1. CuTaO₃ in R3̄c: PBEsol mass per unit volume 8.90 g/cc, ΔE vs. competing phases 87 meV/atom
2. LiAgIn2S4 in I-42m: r2SCAN+rVV10 elastic shear modulus 16.5 GPa, tensile modulus 44.9 GPa
3. NaCl-type PaAs, (100) slab: r2SCAN specific surface energy 1.1 J m-2
4. RbDyS₂ in R3̄m, (101̄4) slab: r2SCAN+rVV10 (remark: 4f levels left out) VBM depth below vacuum 4.8 eV
5. GaSbO₄ in P2₁/c: r2SCAN+rVV10, averaged at 300 K average hole effective mass 1.57 m0
6. Rh2BiSb in Amm2: r2SCAN+rVV10 net spin moment 0.0 μB per atom
7. NdFe4B in P6/mmm: r2SCAN (remark: 4f moments left out) net spin moment 1.4 μB per atom
8. In₄GeS₄ in Pa3̄, (111) slab, alt. termination: r2SCAN (remark: may be polar) specific surface energy 0.7 J m-2
9. Ag2HgSiSe3S in Cm: r2SCAN+rVV10 hydrogenic donor ionization energy ED 14.1 meV, hydrogenic donor radius 37.0 Å, total (electronic + ionic) dielectric constant ε0 for screening of a point charge 14.0
10. Ni₃GaSi₅ in C2/c, interstitial hydrogen: r2SCAN H binding energy (one added atom) -1.52 eV, relaxation volume Ω_rel of an interstitial hydrogen atom 3.6 Å3, difference in total cell magnetic moment (with minus without one interstitial H atom) 0.00 Bohr magnetons
11. RbLiO in P4/nmm: G0W0@r2SCAN (with r2SCAN's spin-orbit coupling added) calculated spin-orbit-corrected G0W0 minimum direct gap 4.12 eV, calculated difference between the direct and fundamental band gaps (G0W0+SOC) 0.00 eV
12. RhPdSi in F-43m: r2SCAN mass per unit volume 8.92 g/cc, ΔE vs. competing phases -9 meV/atom, atomisation energy per atom 5.49 eV/atom, Fermi-level density of states 0.39 per eV per atom
13. Cs₇Zn₁₂InSe₁₆ in Cm: HSE06 cell volume per atom 29 Å^3/atom
14. Ba2CBi in Cc: r2SCAN net spin moment 0.0 μB per atom
15. Pd₂Cu₁₀AgAu₁₁ in P4mm: r2SCAN elastic shear modulus 36 GPa, tensile modulus 101 GPa
16. Ag₂Se in P2₁2₁2₁: r2SCAN cell volume per atom 20 Å^3/atom; vs experiment: volume = 19.86 Å³/atom (290 K, diffraction)
17. orthorhombic perovskite ScCrO₃, neutral scandium monovacancy, at the Sc-rich extreme: r2SCAN formation energy 9.6 eV
18. Pd₇Bi₈ in P3̄m1, (112̄1) slab: r2SCAN+rVV10 specific surface energy 0.9 J m-2
19. CrB-type HfAl in Cmcm, (111) surface: r2SCAN workfunction 4.3 eV
20. Hf₂AlN MAX phase: r2SCAN+rVV10 mass per unit volume 10.65 g/cc, ΔE vs. competing phases 37 meV/atom, atomisation energy per atom 6.69 eV/atom, Fermi-level density of states 0.32 per eV per atom
21. ScZr5C6 in C2/m: r2SCAN mass per unit volume 6.09 g/cc, ΔE vs. competing phases 28 meV/atom, atomisation energy per atom 7.42 eV/atom, Fermi-level density of states 0.24 per eV per atom
22. NiPd₃AuHgAl₃ in Amm2: r2SCAN elastic shear modulus 32 GPa, tensile modulus 91 GPa
23. Co10Ag14Ge3 in P-3: a learned potential, on a structure that the potential relaxed and DFT didn't MLIP-relaxed volume (no DFT relaxation) 14.49 Å^3/atom, ΔEf with both energy and relaxation from an ML potential instead of DFT 0.075 eV/atom, MLIP energy above competing phases (MLIP-relaxed structure, no DFT relaxation) 134 meV/atom
24. LiSr₇Ir₁₆O₄₈ in P31m: r2SCAN cell volume per atom 14 Å^3/atom